First-principles data

Formula; Symmetry; System; Method; Remark; Result; observed
spinel magnesium orthosilicate; -; C_O, 1 out of 32; DD-RSH-CAM; -; "calculated widest band gap in the vicinity of the Fermi level 6.332 eV; calculated highest occupied to lowest unoccupied eigenvalue gap 6.332 eV; total spin moment m_s of the cell 2 Bohr magnetons; maximum local spin moment 1.042 Bohr magnetons"; undoped Mg2SiO4 (Pnma): optical gap = 8.4 eV (optical absorption and reflectivity)
Mg2Cd3Se5; Cm; -; DFT-HSE06; -; "calculated widest band gap in the vicinity of the Fermi level 2.203 eV; calculated highest occupied to lowest unoccupied eigenvalue gap 2.203 eV"; -
ordered AlAs0.6Sb0.4; Cm, no. 8; Te_Sb, 1 out of 6; DFT (LDA); -; "calculated widest band gap in the vicinity of the Fermi level 0.847 eV; calculated highest occupied to lowest unoccupied eigenvalue gap 0.000 eV"; -
In4ClI3; Cmmm; -; AM05; -; "calculated widest band gap in the vicinity of the Fermi level 1.068 eV; calculated highest occupied to lowest unoccupied eigenvalue gap 1.068 eV"; -
rhombohedral BiFeO3; R3c; -; DFT-HSE06; -; "calculated widest band gap in the vicinity of the Fermi level 3.505 eV; calculated highest occupied to lowest unoccupied eigenvalue gap 3.505 eV; maximum local spin moment 4.065 Bohr magnetons"; ordered moment = 3.7 μB (perovskite, for Fe, neutron diffraction)
Cd3Zn2SSe4; Cm, no. 8; neutral Se_i, periodic cell with 30 atoms; DD-PBE0; -; "calculated widest band gap in the vicinity of the Fermi level 1.320 eV; calculated highest occupied to lowest unoccupied eigenvalue gap 1.320 eV"; -
antifluorite magnesium silicide; -; Co_Mg, 1 out of 16; DFT-HSE06; doubtful; "calculated widest band gap in the vicinity of the Fermi level 0.243 eV; calculated highest occupied to lowest unoccupied eigenvalue gap 0.243 eV; total spin moment m_s of the cell 3 Bohr magnetons; maximum local spin moment 2.207 Bohr magnetons"; undoped Mg2Si (cubic, Fm-3m): band gap = 0.77 eV
Rb2LiAs; Cmcm, no. 63; -; DFT-PBEsol; -; "calculated widest band gap in the vicinity of the Fermi level 0.643 eV; calculated highest occupied to lowest unoccupied eigenvalue gap 0.643 eV"; -
Ca2LaTaN4; Pmn21; -; ωB97X; -; "calculated widest band gap in the vicinity of the Fermi level 7.814 eV; calculated highest occupied to lowest unoccupied eigenvalue gap 7.814 eV"; -
β-lutetium pyrosilicate; -; Sn_Si, 1 out of 6; LC-ωPBE; -; "calculated widest band gap in the vicinity of the Fermi level 11.63 eV; calculated highest occupied to lowest unoccupied eigenvalue gap 11.63 eV"; undoped Lu2Si2O7 (C2/m): optical gap = 7.15 eV (10 K, exciton peak in synchrotron VUV luminescence excitation)
Na2NiVF7; Imma, no. 74; neutral Va_V, periodic cell with 44 atoms; HISS; not the ground state; "calculated widest band gap in the vicinity of the Fermi level 3.270 eV; calculated highest occupied to lowest unoccupied eigenvalue gap 3.270 eV; total spin moment m_s of the cell 11 Bohr magnetons; maximum local spin moment 1.786 Bohr magnetons"; -
thortveitite-type indium disilicate; -; vanadium dopant on an In site, 1 out of 6; DFT-HSE06; -; "calculated widest band gap in the vicinity of the Fermi level 3.427 eV; calculated highest occupied to lowest unoccupied eigenvalue gap 3.427 eV; total spin moment m_s of the cell 2 Bohr magnetons; maximum local spin moment 1.689 Bohr magnetons"; -